DFT results

Formula, Space group, System, Functional, Volume [Å³/atom], experimental value
Sr3BiN, Pm-3m, -, HSE, 28, -
Cl2Cu, #58, -, r2SCAN+rVV10, 21, Cl2Cu (C2/m): volume 21.92 Å³/atom (diffraction)
Cl2CuNa, #166, -, r2SCAN+rVV10, 25, -
LiRhSe2, #160, -, GGA-PBEsol, 19, -
Cr2MnNiO6, #146, -, r2SCAN+U, 10, -
AgF10LiTe2, #2, -, r2SCAN+D4, 14, -
KMo3Te3, #176, -, r2SCAN+rVV10, 26, -
V8Ir, R-3, no spin, r²SCAN, 13, -
AlCuV, #194, -, r²SCAN, 14, -
Ba2Cl2Cu3O4, #139, -, r²SCAN, 19, volume 19.10 Å³/atom (diffraction)
CrGeO4, #8, -, r2SCAN+U, 9, -
Ni2SiSr, #59, -, r²SCAN, 18, -
KPt3O6, Cmmm, -, r²SCAN, 12, -
Cl3GeKSr3, #107, -, HSEsol, 30, -
BrRb, #194, -, r2SCAN+rVV10, 40, BrRb (Fm-3m): volume 40.65 Å³/atom (diffraction)
Pt2Th, #139, -, r2SCAN+rVV10, 21, -